Simulation summary

| compound | symmetry | method | remark | result | measured |
|---|---|---|---|---|---|
| hexagonal lead hexaferrite (PbFe₁₂O₁₉) | P6₃/mmc, #194 | HSE06+D3 | D3 may have made this false | a 5.857 Å; c-axis lattice parameter 22.897 Å | a = 5.88, c = 23.02 Å (β, hexagonal) |
| alpha-yttrium trialuminide | - | HSE06 | - | a 6.260 Å; c-axis lattice parameter 4.633 Å | a = 6.276, c = 4.582 Å |
| trigonal rubidium hexafluorozirconate (Rb₂ZrF₆) | P3̄m1, #164 | vdW-DF2 | - | a 6.241 Å; c-axis lattice parameter 4.858 Å | a = 6.16, c = 4.82 Å (X-ray diffraction) |
| Cs2ZnGe3S8 | P21/c | SCAN | it relaxed far from the starting structure | a 7.291 Å; unit-cell parameter b 17.044 Å; c-axis lattice parameter 15.441 Å; unit-cell angle β 124.09 ° | - |
| ErSi | Cmcm | BLYP | - | a 4.292 Å; unit-cell parameter b 10.559 Å; c-axis lattice parameter 3.857 Å | a = 4.195, b = 10.353, c = 3.779 Å (diffraction, on the paper's own axes) |
| calcite-type gallium borate | - | HSEsol | - | a 4.541 Å; c-axis lattice parameter 14.065 Å | a = 4.566, c = 14.176 Å (100 K, diffraction) |
| Y₃Sc₂Al₃O₁₂ garnet | - | B3LYP | - | a 12.412 Å | a = 12.324 Å |
| PtHg2 | P4/mmm | RPBE | - | a 4.901 Å; c-axis lattice parameter 2.994 Å | a = 4.68, c = 2.91 Å |
| L21 Fe₂MnSi | - | PBE+D3 | - | a 5.540 Å | a = 5.663 Å (L21, 298 K) |
| sigma-Ta2Al | P42/mnm | vdW-DF2 | - | a 10.076 Å; c-axis lattice parameter 5.302 Å | a = 9.828, c = 5.232 Å (Nb2Al type) |
| cubic iron disulfide | - | revTPSS | - | a 5.374 Å | a = 5.418 Å (pyrite) |
| ZrSi2 | Cmcm | vdW-DF-cx | - | a 3.687 Å; unit-cell parameter b 14.675 Å; c-axis lattice parameter 3.665 Å | a = 3.706, b = 14.735, c = 3.672 Å (diffraction, on the paper's own axes) |
| tetragonal ScAu₂ | I4/mmm, #139 | r2SCAN+rVV10 | - | a 3.522 Å; c-axis lattice parameter 8.729 Å | a = 3.508, c = 8.725 Å (MoSi2 type) |
| NaCl-type lanthanum nitride | - | r2SCAN+D3 | - | a 5.287 Å | a = 5.295 Å (NaCl type) |
| orthorhombic TlTaS₃ | Pnma, #62 | HSE06 | - | a 9.435 Å; unit-cell parameter b 3.510 Å; c-axis lattice parameter 14.582 Å | a = 9.228, b = 3.503, c = 14.209 Å (diffraction, on the paper's own axes) |
| double perovskite barium magnesium tungstate | - | vdW-DF3-opt2 | - | a 8.104 Å | a = 8.099 Å (powder X-ray diffraction) |